{"compound": "RbScF2Br2", "space_group": "P4/mmm", "method": "r2SCAN+D3(BJ)", "static dielectric constant": 6.9}
{"compound": "InNaSe2", "space_group": "P-3m1", "method": "DFT-PBEsol", "remark": "doubtful", "static dielectric constant": 16.4}
{"compound": "SrCaS2", "space_group": "R-3m", "method": "DFT-PBEsol", "static dielectric constant": 11.6}
{"compound": "InAl3Ga2N6", "space_group": "Cm", "system": "+1.5% biaxial strain in the (001) plane", "method": "DFT-r2SCAN", "static dielectric constant": 9.9}
{"compound": "scheelite-type BaMoO4", "space_group": "I41/a", "system": "-0.75% biaxial strain in the (001) plane", "method": "DFT-r2SCAN", "static dielectric constant": 9.4, "expt.": "unstrained BaMoO4 (I41/a): static permittivity 8.6 (polycrystal, microwave dielectric measurement)"}
{"compound": "Zn4SSe3", "space_group": "I-42m", "system": "-1% uniaxial strain along [001]", "method": "DFT-PBEsol", "static dielectric constant": 10.0}
{"compound": "low quartz (silicon(IV) oxide)", "method": "DFT-r2SCAN", "static dielectric constant": 4.5, "expt.": "static permittivity 4.52 (quartz)"}
{"compound": "Zn4BeS5", "space_group": "I-4m2", "system": "+1.2% biaxial strain in the (001) plane", "method": "DFT-PBEsol", "static dielectric constant": 8.9}
{"compound": "ZrRb2Cl2Br4", "space_group": "C2/m", "system": "-2% uniaxial strain along [010]", "method": "DFT-r2SCAN", "static dielectric constant": 8.8}
{"compound": "Li3PS4 (lithium tetrathiophosphate)", "space_group": "I-42m", "method": "DFT (LDA)", "static dielectric constant": 6.8}
{"compound": "B4 magnesium selenide", "system": "+1.5% biaxial strain in the (11-20) plane", "method": "DFT-PBEsol", "static dielectric constant": 7.4}
{"compound": "As2O2S", "space_group": "C2/c", "method": "DFT-r2SCAN", "remark": "doubtful: it relaxed to a cell whose proportions differ from the given one's by over 8%", "static dielectric constant": 9.0}
{"compound": "Mg4SSe3", "space_group": "Pm-3m", "system": "-0.5% uniaxial strain along [001]", "method": "DFT-PBEsol", "static dielectric constant": 19.2}
{"compound": "NaYOsH6", "space_group": "F-43m", "system": "at 4 GPa", "method": "DFT-r2SCAN", "static dielectric constant": 10.5}
{"compound": "NaN3 (sodium azide)", "space_group": "R-3m", "method": "DFT-r2SCAN", "static dielectric constant": 4.6, "expt.": "static permittivity 6.4"}
{"compound": "VTaZnO6", "space_group": "P1", "method": "DFT-PBEsol", "static dielectric constant": 11.5}
{"compound": "BiO2 (dibismuth tetroxide)", "space_group": "C2/c", "system": "+3% uniaxial strain along [001], other dimensions held", "method": "DFT-PBEsol", "static dielectric constant": 31.3}
{"compound": "In2GaAlP4", "space_group": "Cm", "system": "-3.6% biaxial strain in the (100) plane, other dimensions held", "method": "DFT-r2SCAN", "static dielectric constant": 10.9}
{"compound": "CuLaMgP2", "space_group": "P3m1", "method": "DFT (LDA)", "remark": "doubtful", "static dielectric constant": 21.8}
{"compound": "Na2GeMoN4", "space_group": "I-4", "method": "DFT-r2SCAN", "static dielectric constant": 12.5}
{"compound": "Ag2ScInS4", "space_group": "I-4", "method": "DFT-r2SCAN", "static dielectric constant": 9.1}
{"compound": "ZnMg4S5", "space_group": "R3m", "method": "DFT-r2SCAN", "static dielectric constant": 6.8}
{"compound": "AlInSc2N4", "space_group": "P3m1", "method": "DFT-PBEsol", "static dielectric constant": 12.6}
{"compound": "HP-bismuth sesquioxide", "system": "-1.6% biaxial strain in the (10-10) plane", "method": "DFT-PBEsol", "static dielectric constant": 59.6, "expt.": "unstrained Bi2O3 (P21/c): static permittivity 18.2 (298 K, at 2 MHz)"}